Simulation summary

Formula  Symmetry  System  Functional  Remark  Magnetic moment [μB per atom]  experimental value
CoRuCu  I4mm  -  LAK  -  0.92  -
CoNi$_3$Cu$_8$  Pm-3m  under biaxial strain of -2.4% in the (110) plane  DFT (PBE)  -  0.14  -
Ag$_2$CoVF$_7$  Imma  -  DFT (r2SCAN)  -  0.09  -
hcp thulium  P6$_3$/mmc  under biaxial strain of +3% in the (0001) plane  DFT (LDA)  -  1.12  unstrained Tm (P63/mmc): saturation moment per atom 7.14 μB
tetrataenite (NiFe)  -  ε_[100] = +1%, uniaxial  DFT (LDA)  -  1.50  unstrained Fe0.5Ni0.5 (alloy, Fm-3m): saturation moment per atom 1.65 μB (magnetisation)
chromium(III) chloride  -  two-dimensional crystal  DFT (PBEsol)  -  0.75  -
Fe$_{14}$CoNi  Cmmm  under biaxial strain of +2% in the (001) plane  DFT (PBE)  -  2.32  -
CrPdOSe  Cm  -  DFT (LDA)  -  0.00  -
TiCrC$_2$  Fd-3m  -  DFT (r2SCAN)  -  0.42  -
EuMnO2  R-3m  +2% biaxial strain in the (0001) plane, other dimensions held  DFT (PBE)  not the ground state  2.88  -
Cu$_2$Mn$_2$AsSb  P4mm  +2.4% strain along [001], no Poisson relaxation  DFT (LDA)  not the ground state  1.25  -
Sr$_4$Fe$_2$O$_7$  Cmce  -  DFT (r2SCAN)  -  0.00  -
FeCo$_3$Si$_2$O$_8$  Imma  -  DFT (r2SCAN)  -  0.07  -
TiHf$_2$NbO$_8$  P2  ε_[010] = -0.75%, uniaxial  DFT (r2SCAN)  -  0.08  -
TiPbCSn  P3m1  -  DFT (r2SCAN)  -  0.31  -
perovskite yttrium chromite  -  under biaxial strain of -1% in the (001) plane  DFT (PBE)  not the ground state  0.60  -
Na$_2$ZnVF$_7$  Imma  -  DFT (r2SCAN)  -  0.18  -
WVS2Se2  P3m1  +1% biaxial strain in the (0001) plane  r2SCAN+rVV10  -  0.16  -
ordered MnSe$_{0.5}$Te$_{0.5}$  P-4m2  -  DFT (PBEsol)  not the ground state  2.42  -
Ni4Nb4Ge7  I4/mmm  -  DFT (PBE)  -  0.00  -
RuCo2Cu  Cm  +3% biaxial strain in the (100) plane  DFT (r2SCAN)  -  1.25  -
MnFeCo$_2$Ni$_4$  C2/m  -  DFT (PBEsol)  -  1.31  -
WVSe4  Cmmm  -  DFT (LDA)  -  0.09  -
Mn$_3$Co$_3$Si$_2$  P-4m2  -  DFT (PBEsol)  -  1.03  -
MnTiO3  R3c  -  WC  -  0.00  -
TbN  Fm-3m  -  DFT (r2SCAN)  -  3.03  saturation moment per atom 4.25 μB (low-temperature saturation moment)
Ru$_5$Co  P-6m2  -  TPSS  -  0.19  -
GeCrTe$_3$  -  two-dimensional crystal, biaxial in-plane strain ε = +0.8%  DFT (PBEsol)  -  0.60  -
grattarolaite (Fe$_3$PO$_7$)  -  -  DFT (PBEsol)  not the ground state  1.36  -
La$_2$CrO$_4$  I4/mmm  -  DFT (PBEsol)  -  0.34  -
Bi2RuFeO6  R3  +3% biaxial strain in the (0001) plane  DFT (r2SCAN)  -  0.49  -
PdNi  R-3m  -  DFT (PBEsol)  -  0.50  -